Formula & Space group & Method & Lattice constant a [Å] & Cell parameter along the c axis [Å] & expt. \\
\hline
SrPd5 & P6/mmm & RPBE & 5.5214 & 4.4823 & a = 5.383, c = 4.392 Å (diffraction) \\